Compound & Symmetry & System & Functional & Theoretical direct gap E_g,dir [eV] & observed \\
\hline
cubic lithium tungstate (Li2WO4) & Fd-3m & +2.4% equibiaxial strain in (001) & GGA-PBEsol & 4.617 & - \\
rhombohedral ordered YAl0.5Ga0.5O3 & R3 & with the lattice vectors of Sc2AlGaO6 & LDA & 5.582 & - \\
orthorhombic zinc metatitanate (ZnTiO3) & Pna21 & -1.5% equibiaxial strain in (001) & HSEsol & 4.460 & unstrained ZnTiO3 (R-3): band gap = 3.06 eV \\
trigonal MgGeZn2O4 & P3m1 & - & HSE06 & 2.330 & - \\
tin dioxide (SnO2) & - & sheet, with the lattice vectors of PtO2 & HSE06 & 5.336 & - \\
rhombohedral ordered NaCl0.8Br0.2 & R-3m & biaxially strained by -2.25% in the (0001) plane, cell otherwise fixed & PBEsol0 & 6.216 & - \\
tetragonal Sr3HfSn2O9 & P4/mmm & - & GGA-PBE & 2.417 & - \\
stishovite (silica) & P42/mnm & at p = 6 GPa & GGA-PBE & 5.335 & SiO2 (P42/mnm) at ambient pressure: optical gap = 8.75 eV (single crystal, 290 K, optical absorption threshold) \\
BaTiO3 & Amm2 & +2% biaxial strain in the (010) plane & GW (G₀W₀@PBE) & 4.119 & unstrained BaTiO3 (tetragonal, P4mm): smallest direct gap = 3.13 eV (single crystal, 298 K, from k^2 extrapolation, optical absorption edge) \\
orthorhombic indium monosulfide & - & - & GW (G₀W₀@PBEsol) & 2.176 & smallest direct gap = 2.45 eV (single crystal, 290 K, electroreflectance) \\
wurtzite indium antimonide & - & +1.6% equibiaxial strain in (0001) & PBEsol0 & 0.595 & unstrained InSb (zincblende, F-43m): band gap = 0.18 eV (298 K) \\
trigonal Sn3S4Se2 & P3m1 & +1.2% equibiaxial strain in (0001) & HSE06@PBE & 1.819 & - \\
Hf3S4Se2 & - & sheet, biaxially strained in plane by -0.75% & HSE06@PBE & 1.932 & - \\
cubic cesium tin bromide & - & - & HSE06@PBE & 0.663 & - \\
rhombohedral ordered KTa0.5Nb0.5O3 & R3m & +3% equibiaxial strain in (0001) & PW91 & 2.374 & - \\
hexagonal lithium bismuthide (Li3Bi) & P63/mmc & - & GW (G₀W₀@PBE) & 1.502 & - \\
trigonal ordered Ga0.5Al0.5As0.5Sb0.5 & P3m1 & +2% equibiaxial strain in (0001) & GW (G₀W₀@PBE) & 0.493 & - \\
K3HI2 & P4/mmm & - & GW (G₀W₀@PBE) & 5.819 & - \\
orthorhombic ordered Hf0.75Zr0.25O2 & Amm2 & +1.5% equibiaxial strain in (001) & HSE06@PBE & 6.221 & - \\
tetragonal YAlN2 & P4/mmm & - & GW (G₀W₀@PBE) & 0.828 & - \\
rhombohedral ordered Cd0.5Zn0.5S & R3m & - & HSE06 & 2.392 & - \\
monoclinic ordered Ge0.5Si0.5SSe & C2 & under uniaxial strain of +1% in the [001] direction & mBJ & 2.425 & - \\
tetragonal KLiO & I4/mmm & - & r2SCAN+D3(BJ)-ATM+SOC & 1.978 & - \\
monoclinic ZrPdS4 & P2/m & biaxially strained by +2.4% in the (100) plane, cell otherwise fixed & B3LYP & 1.640 & - \\